PET-OMat-S (machine-learned potential) predicts that Si3Sb4 [P-43m] (remark: without LO-TO splitting) has a highest optical phonon frequency at Γ of 348 cm⁻¹.

r²SCAN gives LaAu2O4 [I41/a] a density of 10.05 g/cm3, an average nearest-neighbor distance of 2.146 angstrom, a unit cell dimension a of 6.152 angstrom, a cell length c of 10.43 angstrom and an average distance from the Au site to its 4 nearest neighbors of 2.086 angstrom.

r2SCAN+rVV10 gives MgCePt2P2 [P-3m1] a DOS near E_F (about ±0.2 eV) of 1.035 states/eV per atom.

r²SCAN predicts that Ti6MoCo5 [Immm] has an average volume per atom of 13.7 Å³ per atom.

optB88-vdW gives Ca2ZnNSb [P21/m] (+1% biaxial strain in the (100) plane, other dimensions held) a calculated min. direct gap of 0.814 eV.

optB88-vdW predicts that ZrMo2O8 [P-3m1] (remark: doubtful: it relaxed to a cell whose proportions differ from the given one's by over 8%) has a calculated min. direct gap of 2.984 eV.

HSE06 gives Mg2HgS2Te [Imm2] (at the lattice parameters of Cd2HgS2Te) a calculated min. direct gap of 1.681 eV.

PBEsol gives La2Cu2O5 [Pbam] ((100) plane strained biaxially by +1.6%) an average volume per atom of 12.2 Å³ per atom. As measured, unstrained La2Cu2O5 (Pbam) has a volume of 12.53 Å³/atom (diffraction).

HSE06+D3 gives C6FI2N3O6 [C2] (uniaxial strain ε = -1% along [001]) a calculated VBM–CBM gap of 3.11 eV.

GW (G0W0 from HSE06) gives Rb2PbSe2O8 [R-3m] a calculated min. direct gap of 6.927 eV.

HSE06 predicts that Pb4GeS2Se3 [R-3m] has a B_0 of 55 GPa.

vdW-DF2 gives ScGa3Al3Sb7 [R3m] (remark: doubtful: the gap is so narrow that the bands may be inverted) an electron effective mass m* of 0.05 m₀.

SevenNet-l3i5 (machine-learned potential) gives Al6NP4As [P3m1] a formation energy of -0.57 eV/atom.

v2-sregTM predicts that Co3Al2 [R-3m] has a magnetization M of 0.60 μB/atom.

rev-vdW-DF2 predicts that Al2SeS [P2_1/m] (remark: doubtful) has an electron effective mass m* of 0.44 m₀.

r²SCAN predicts that K2HgSiTe4 [I-42m] (uniaxial strain ε = -0.75% along [001]) has an average volume per atom of 33.7 Å³ per atom.

PBEsol predicts that Ga2Al3N5 [I4/mmm] has an average volume per atom of 8.8 Å³ per atom.

optB88-vdW predicts that LiBrF6 [R-3m] has a lowest zone-center optical phonon frequency (negative if imaginary) of -222.0 cm⁻¹.

AM05 predicts that Na2Se [Pn-3m] (at the lattice parameters of Ag2Se) has an electron effective mass m* of 0.26 m₀.

MACE-MPA-0 (machine-learned potential) predicts that CrRh4 [I4/m] (remark: without LO-TO splitting) has a highest optical phonon frequency at Γ of 202 cm⁻¹.

HSE06+D3(BJ) predicts that TiBrI2 [Ama2] has a magnetization M of 0.25 μB/atom.

HSE06 predicts that C2H7NS [Cc] (remark: doubtful: it includes the strain energy of another functional's geometry) has a formation energy of -0.22 eV/atom.

HSE06 gives TlPS3 [Immm] an absorption edge at α = 10 μm⁻¹ of 4.098 eV, a reflectance (589 nm) of 16.24 %, an optical constant n at 589 nm of 2.350, an extinction coefficient at 589 nm of 0.000, an optical constant n at 193 nm of 2.024 and an extinction coefficient at 193 nm of 1.512.

PBEsol gives Pb3HgS2Se2 [R3m] a unit cell dimension a of 4.186 angstrom, a cell length c of 40.44 angstrom, a density of 8.477 g/cm3 and an average nearest-neighbor distance of 2.909 angstrom.

vdW-DF gives YAl3N4 [R3m] a calculated VBM–CBM gap of 2.67 eV.

PBEsol predicts that MoCu3S4 [P-43m] has a B_0 of 39 GPa.

MACE-MPA-0 (machine-learned potential) predicts that Ag2SnS2Te [Cmc2_1] (uniaxial strain ε = +1% along [100]) has a total energy per atom referenced to zero strain of 0.293 meV per atom and a uniaxial normal stress (compression negative) of 0.349 GPa.

WC predicts that Ti3Mo3C4 [P3m1] (remark: doubtful: it includes the strain energy of another functional's geometry) has a formation energy of -0.31 eV/atom.

r²SCAN gives ScBiTe3 [P-1] a formation energy of -0.83 eV/atom.

PET-OMat-S (machine-learned potential) gives Au2HfSe3 [C2/m] an average volume per atom of 24.7 Å³ per atom.

PET-OMat-S (machine-learned potential) predicts that MgGeZnSe3 [P3m1] (remark: without LO-TO splitting) has a highest optical phonon frequency at Γ of 250 cm⁻¹.

PET-MAD-S 1.6 (machine-learned potential) predicts that Ag3ScGa2Se6 [I-4] (remark: without LO-TO splitting) has a highest optical phonon frequency at Γ of 295 cm⁻¹.